Computed values

Formula; Symmetry; Case; expt.; Functional; Remark; Calculated band gap [eV]
Bi6Cu3S10I; Pnma; -; -; B3LYP; it relaxed far from the starting structure; 1.6
copper sulfate; Pnma; -; -; B3LYP; -; 3.6
chalcopyrite copper gallium diselenide; -; -; band gap = 1.7 eV (chalcopyrite, 298 K); r2SCAN0; -; 2.4
Cs2Cd3Te4; Ibam; -; band gap = 2.45 eV (single crystal, direct, undoped); BLYP; -; 1.4
K3Nb2AsSe11; Cc; -; -; r2SCAN0; -; 2.9
B2 cesium chloride; -; r2SCAN+rVV10 optimized structure; band gap = 8.3 eV; HSE06; -; 6.7
molybdenum pentafluoride; C2/m; -; -; r2SCAN+U+rVV10; -; 1.8
rock-salt terbium nitride; -; -; -; revPBE+D3; 4f levels left out; 0.0
La3CuGeSe7; P6_3; -; band gap = 2.0 eV (hexagonal, approximate value); r2SCAN0; -; 3.2
Na2Te; Fm-3m; on the r2SCAN+rVV10 structure; -; HSE06; -; 2.9
disodium octaborate; P2_1/c; -; -; revPBE+D3; -; 5.6
CsErZnTe3; Cmcm; r2SCAN+rVV10 optimized structure; band gap = 2.12 eV (orthorhombic, approximate); G₀W₀@HSE06; 4f levels left out; 2.8
magnesium indium sulfide; Imma; -; -; HSE06+D3; -; 2.2
Cu3SbSe3; Pnma; on the r2SCAN structure; band gap = 0.95 eV (powder, 295 K, optical absorption edge); CAM-B3LYP; -; 3.8
Y3Sc2Al3O12 garnet; -; -; band gap = 6.0 eV (garnet, 298 K); HSEsol; -; 6.1
cubic europium(II) fluoride; -; -; -; B3LYP; -; 2.6